At the DFT-PBE level, Cd3CoSe2S2 (Amm2) shows a net moment of 0.4 μB/atom.

At the DFT-r2SCAN level, a Sb-for-Te substitution in zinc-blende CdTe (on 1 of 16 sublattice sites) (remark: doubtful: it includes the strain energy of another functional's geometry) shows a substitution energy of 1.7 eV.

According to MACE-MPA-0 (machine-learned potential), monoclinic Nb1 O8 Sc1 Ta1 Y1 (P2, no. 3) has a bulk modulus of 135 GPa.

Measurements on PbS (Fm-3m) find a longitudinal speed of sound of 3460 m/s, or 3.46 km/s (NaCl type), a transverse speed of sound of 2.049 km/s (295 K, Voigt-Reuss-Hill average of measured elastic constants) and a Debye temperature of 227 K (cubic, single crystal). According to DFT-PBEsol, galena (PbS) has a longitudinal speed of sound in a polycrystal of 3.670 km/s, a transverse speed of sound in a polycrystal of 2.043 km/s and an elastic Debye temperature of 229.5 K.

At the DFT-PBEsol level, a neutral Li interstitial in MnZnAl4Te8 (P1) (28-atom cell) shows a theoretical widest gap near the Fermi level of 0.417 eV and a theoretical gap between filled and empty levels of 0.000 eV.

At the DFT-PBEsol level, a neutral Se vacancy (6-fold site) in cubic Mn1 Ni6 Se8 (Fm-3m, no. 225) (cell size N_atoms = 30) shows a density of states within about 0.4 eV of the Fermi level of 0.857 states/eV per atom, a spin polarisation near the Fermi level of 3.04 % and a largest spin moment on one atom of 3.098 μB.

At the rSCAN level, the (11-20) rhombohedral ordered AlP0.6As0.4 surface (R3m, no. 160) (film thickness 7.9 Å) shows an electron affinity of 4.3 eV.

According to r2SCAN+D3(BJ), Ga2ScN3 (Cm) has a bulk modulus of 176 GPa.

At the DFT-PBEsol level, a (001) surface slab of Co3 Se4 (t ≈ 11 Å, outermost Se atoms replaced with S) shows a mean distance to the nearest neighbour of 2.211 Å, a height between the outermost atoms of 9.519 Å and a distance from a replaced site to the nearest atom of the rest of the film of 2.074 Å.

In the lab, the (111) surface of Fe (Im-3m) shows a work function of 4.81 eV ((111) face). According to DFT (LDA), the (111) surface of bcc Fe (Im-3m) (8.2 Å film) has a work function of 3.8 eV.

At the DFT-PBE level, the (100) RuB2-type OsB2 surface (film thickness 8.6 Å) shows a work function of 5.1 eV.

According to PBE+D3(BJ), TaWTe4 (Cm) has a density of states within about 0.2 eV of the Fermi level of 0.509 states/eV per atom.

When GeS0.25Se0.75 (alloy, Pnma) is measured, the band gap is 1.27 eV (nanostructure, diffuse reflectance). At the HSE06@PBE level, monoclinic ordered GeS0.25Se0.75 (Pm, no. 6) shows a theoretical widest gap near the Fermi level of 1.494 eV and a theoretical gap between filled and empty levels of 1.494 eV.

At the DFT-PBEsol level, an As-for-Sn substitution (site 2 of 2) in monoclinic ordered Sn0.2Ge0.8 (Cm, no. 8) (on 1 of 6 sublattice sites) shows a lattice constant a of 7.159 Å, a lattice constant b of 4.129 Å, a lattice constant c of 17.10 Å, a mean distance from the doped site to its 4 nearest neighbours of 2.503 Å and a change in volume per atom of -0.660 %.

According to DFT-PBEsol, a (110) surface slab of Fe1 Mn1 Pd1 Si1 (t ≈ 8 Å, outermost Fe atoms replaced with Cr) has a mean distance to the nearest neighbour of 2.471 Å, a height between the outermost atoms of 6.972 Å and a distance from a replaced site to the nearest atom of the rest of the film of 2.511 Å.

According to DFT-PBE, trigonal Al3 N2 P1 (P3m1, no. 156) has a lattice constant a of 3.324 Å and a lattice constant c of 8.448 Å.

At the DFT-PBE level, monoclinic ordered Hf0.5Zr1.5CN (C2, no. 5) shows a volume of 12 Å³/atom.

According to revPBE+D3(BJ), neutral N on the Si site in hexagonal ordered Ge1.5Si1.5N4 (P-6, no. 174) (vs. pure elements, 28 atoms/cell) (remark: doubtful: it includes the strain energy of another functional's geometry) has a defect formation energy of 10.2 eV.

At the DFT (LDA) level, the (10-10) surface of W2Mo (P-3m1) (3.9 Å film) shows a work function of 4.1 eV.

According to DFT-PBEsol, a Mn-for-Co substitution in orthorhombic B1 Co1 (Pnma, no. 62) (on 1 of 16 sublattice sites) has a density of states within about 0.4 eV of the Fermi level of 0.430 states/eV per atom, a spin polarisation near the Fermi level of -17.55 %, a net spin moment of the cell of 1.658 μB and a largest spin moment on one atom of 1.019 μB.

According to SevenNet-l3i5 (machine-learned potential), Sr3Zr2NbO9 (P-3m1) has a highest zone-centre vibration of the computed cell of 768.3 cm⁻¹.

According to SevenNet-0 (machine-learned potential), the (0001) surface of Cu2HfP2 (P-3m1) (12.2 Å film) has a surface energy of 0.5 J/m2.

At the DFT-PBEsol level, monoclinic Bi1 Ge2 Sb3 Se4 Te4 (Cm, no. 8) shows a volume of 29 Å³/atom.

At the DFT (LDA) level, the (111) cubic Co3 Fe1 surface (Pm-3m, no. 221) (film thickness 4.0 Å) shows a net moment of 2.0 μB/atom.

According to SevenNet-l3i5 (machine-learned potential), monoclinic O6 Si2 Sn1 (C2, no. 5) has a volume of 15 Å³/atom.

According to DFT-PBE, PtIr3Ge2Si2 (Pm) has a density of states within about 0.4 eV of the Fermi level of 0.284 states/eV per atom.

At the DFT (LDA) level, Si substituting for Ga (site 1 of 2) in InGa2Al2As5 (Cm) (1 in 6) (remark: doubtful: it includes the strain energy of another functional's geometry) shows a substitution energy of 1.3 eV.

At the PET-OMat-S (machine-learned potential) level, Na6ZnSe4 (P63mc) shows an energy of formation of -1.0 eV/atom.

At the MACE-MPA-0 (machine-learned potential) level, an Au-for-Mn substitution in NiAs-type MnSe (on 1 of 18 sublattice sites) shows a substitution energy of 0.9 eV.

At the DFT-PBE level, the (10-10) surface of Sn3PtTe8 (P-3m1) (3.7 Å film) shows a mean distance to the nearest neighbour of 2.851 Å, a distance between the film's outermost nuclei of 2.751 Å and a shortest distance between two atoms of 2.668 Å.

According to SCAN, the (100) surface of In3PAs2 (C2) (18.9 Å film) has an electron affinity of 4.2 eV.

According to SevenNet-l3i5 (machine-learned potential), tetragonal ordered HfSn0.5Ge0.5Si2O8 (P-4m2, no. 115) has a volume of 11 Å³/atom.